Calculated properties

Formula	Space group	System	Theory	Remark	Result	expt.
Li2MoSe4	Fd-3m	-	PET-OMAD-S (machine-learned potential)	without LO-TO splitting	top optical phonon 389 cm⁻¹	-
FeCu12In3	P4/mmm	-	HSE	doubtful: the run may have ended in a false, metastable or unconverged electronic or spin state	density of states within about 0.4 eV of the Fermi level 0.258 states/eV per atom; spin polarisation near the Fermi level -13.05 %; largest spin moment on one atom 3.066 μB	-
Zr2SSeTe2	Pmm2	-	GGA-PBEsol	-	density 5.405 g/cm³; mean distance to the nearest neighbour 2.634 Å; lattice constant a 3.661 Å; lattice constant b 12.28 Å; lattice constant c 7.500 Å; mean distance from the Zr site to its first shell of neighbours 2.652 Å	-
PbSnBeSe3	P21/m	-	HSE	-	energy of formation -0.55 eV per atom	-
Sr4Al2Ge2BiAs	Pm	-	WC	-	density of states within about 0.2 eV of the Fermi level 0.248 states/eV per atom	-
La2Co2Pb	R-3m	-	r2SCAN+rVV10	-	energy of formation 0.16 eV per atom	-
Fe3CoPdNi	P3m1	-	EAM (force field)	-	shear modulus (Hill average) 57.75 GPa; Young's modulus (Hill average) 155.7 GPa; elastic constant C11 284.9 GPa; elastic constant C12 128.7 GPa; elastic constant C13 103.4 GPa; elastic constant C33 301.3 GPa	-
MgMnSe2	P-4m2	+1% equibiaxial strain in (001)	AM05	-	mean electron mass 1.91 electron masses	-
InGa6As7	R3m	-0.8% equibiaxial strain in (0001)	GGA-PBEsol	-	volume 23.2 Å³ per atom	-
Cu2GeSe3	Fdd2	under 4 GPa	PET-OMat-S (machine-learned potential)	-	volume 21.0 Å³ per atom	Cu2GeSe3 (Cc) at ambient pressure: volume 21.48 Å³/atom (293 K, diffraction)
Ru3Si	Fm-3m	-	HSE	-	volume 13.5 Å³ per atom	-
chalcopyrite ZnSnAs2	I-42d	-0.75% equibiaxial strain in (001)	HSEsol	-	computed band gap 0.61 eV	unstrained ZnSnAs2 (I-42d): band gap 0.7 eV (polycrystal, thermal gap from Arrhenius slope of high-temperature conductivity)
TiGa7	Fm-3m	+1% equibiaxial strain in (001)	GGA-PBEsol	-	volume 16.7 Å³ per atom	-
Mg3Zn3S4Se2	P3m1	-	PET-OMAD-S (machine-learned potential)	-	volume 21.9 Å³ per atom	-
SrLaGa8	C2/m	+0.5% biaxial strain in the (001) plane	PET-MAD-S 1.6 (machine-learned potential)	-	volume 20.5 Å³ per atom	-
Ni7PdAl4	Pm	-	MACE-MPA-0 (machine-learned potential)	without LO-TO splitting	top optical phonon 337 cm⁻¹	-